DFT results

## NaFeSn2O6 (C2/c, No. 15)
DFT (r2SCAN) results
remark: not the ground state
maximum local spin moment: 4.122 Bohr magnetons

## Fe (elemental iron) (I4/mmm, No. 139)
PET-OMat-S (machine-learned potential) results
remark: doubtful
atomic volume: 10.3 Å^3/atom
experiment: Fe (Im-3m): volume 11.64 Å³/atom (10 K, diffraction)

## face-centered tetragonal indium metal, at 3 GPa
WC results
DOS within ~0.2 eV of EF: 0.423 states/eV per atom
Fermi velocity averaged over the Fermi surface: 15.72 10⁵ m/s
direction-averaged Drude plasma frequency: 11.26 eV
basal-plane Drude plasma energy ħω_p: 11.45 eV
ωp ∥ c: 10.88 eV
product of resistivity and electron mean free path, averaged over directions: 6.594 10⁻¹⁶ Ω m²
experiment: In (I4/mmm) at ambient pressure: plasma energy 10.9 eV (unrestricted Drude plus two-Lorentz fit)

## CsLaMoO5 (P4/nmm, No. 129)
DFT (PBEsol) results
lowest zone-center optical phonon frequency (negative if imaginary): 34.49 1/cm
average high-frequency dielectric constant: 3.596
isotropically averaged refractive index n(λ → ∞): 1.896
birefringence Δn (ne − no): -0.120

## ordered Sc0.5Al0.5N (P4/mmm, No. 123), -0.8% biaxial strain in the (100) plane
PBE+D2 results
computed band gap: 0.67 eV

## LiLaTi2O6 (P4/mmm)
MACE-MPA-0 (machine-learned potential) results
atomic volume: 11.9 Å^3/atom

## ordered Ge1.5Si0.5C (P3m1, No. 156)
DFT-LDA results
atomic volume: 14.6 Å^3/atom

## Mo3Se5Te, sheet
DFT (r2SCAN) results
remark: doubtful
ionization energy: 5.28 eV